DFT results

AlGaIn2Sb4 [Cm] by PET-OMAD-S (machine-learned potential) -> compression modulus 45 GPa
InGaO3(11-20) surface [R3c], film thickness 7.9 Å by WC (remark: doubtful: it includes the strain energy of another functional's geometry) -> specific surface energy 1.32 J m⁻²
Ta2O5(100) surface [Pmmn], film thickness 9.7 Å by DFT (PBE) -> electron affinity 3.85 eV; vs measured: Ta2O5 (phase not stated): electron affinity = 3.3 eV
In2Te5 [I4/m] by DFT (PBE) (remark: doubtful: it includes the strain energy of another functional's geometry) -> enthalpy of formation -0.20 eV per atom; vs measured: In2Te5 (phase not stated): formation enthalpy = -175.3 kJ/mol (298.15 K)
TiZrBa2O6 [Fm-3m], Pb replacing Ba, site fraction 1/8 by SCAN -> calculated largest energy gap near the Fermi level 2.851 eV, calculated HOMO-LUMO energy gap ΔE_HL 2.851 eV; vs measured: undoped TiZrBa2O6 (alloy, Pm-3m): band gap = 3.3 eV (diffuse reflectance)
Cr2S3 [R-3], neutral B interstitial, 30-atom cell by SCAN -> calculated HOMO-LUMO energy gap ΔE_HL 0.054 eV
epsilon-HfH2, Sn replacing Hf, site fraction 1/16 by PET-OMat-S (machine-learned potential) -> substitution energy E_sub 3.56 eV
MoTiSi4(001) surface [P2/c], film thickness 5.9 Å by DFT-LDA (remark: doubtful: it includes the strain energy of another functional's geometry) -> specific surface energy 2.31 J m⁻²